Simulation summary

DFT-LDA run on Ag₂CuZn [C2/m] finished: atomic volume = 14 Å³/atom
DFT (PBEsol) run on KZrSbO5 [C2/c] finished: frequency of the lowest Γ-point optical mode (negative values denote imaginary frequencies) = 57.46 1/cm, average ε∞ = 3.921, isotropically averaged refractive index n(λ → ∞) = 1.980
r2SCAN meta-GGA run on RhInO₄ [P2₁/c] finished: D(E) averaged from about 0.4 eV below to about 0.4 eV above EF = 0.631 states/eV per atom
HSE06 hybrid DFT run on ScGa₅N₆ [P3m1] finished: calculated energy gap = 3.3 eV
SevenNet-0 (machine-learned potential) run on LaZrAg₂Sb₂ [P3̄m1] finished: bulk modulus B0 = 85 GPa
DFT (PBEsol) run on Ta₃Rh₅ [Cmmm], ε_biax = +1.6% in the (001) plane, all other strains zero finished: calculated energy gap = 0.0 eV
PET-OMat-S (machine-learned potential) run on AuNi₇ [Fm3̄m] finished: frequency of the lowest Γ-point optical mode (negative values denote imaginary frequencies) = 98.91 1/cm
rVV10 run on Hf₄CoAl [I422] finished: ΔEf = -0.2 eV atom⁻¹
DFT-LDA run on lithium iodate (LiIO₃) [P6₃] finished: calculated energy gap = 2.6 eV [experiment: band gap 4.37 eV (room-temperature experimental gap)]
r2SCAN meta-GGA run on NiAu2Zn [P4/mmm] finished: atomic volume = 15 Å³/atom
TASK run on Ti₈Fe₂ZnCd [I4/mmm], uniaxially strained by +1.5% along [001], zero transverse strain finished: D(E) averaged from about 0.4 eV below to about 0.4 eV above EF = 0.619 states/eV per atom
DFT (PBEsol) run on silicon(IV) selenide (SiSe₂) [Fdd2] finished: atomic volume = 29 Å³/atom [experiment: SiSe2 (Ibam): volume 28.25 Å³/atom (diffraction)]
r2SCAN meta-GGA run on inverse perovskite Er₃InN finished: magnetization M = 1.7 μB/atom
DFT-LDA run on TaRh2Zn [I4/mmm] finished: D(E) averaged from about 0.2 eV below to about 0.2 eV above EF = 0.315 states/eV per atom, mean carrier speed at the Fermi energy = 6.268 10⁵ m/s
r2SCAN+D3(BJ)-ATM run on Rb₂Li₂MgZnSe₄ [C222] finished: ε(0) = 9
HSE06 hybrid DFT run on φ-AgIn2 [I4/mcm] (remark: without LO-TO splitting) finished: maximum zone-center phonon frequency (no LO-TO splitting) = 175 1/cm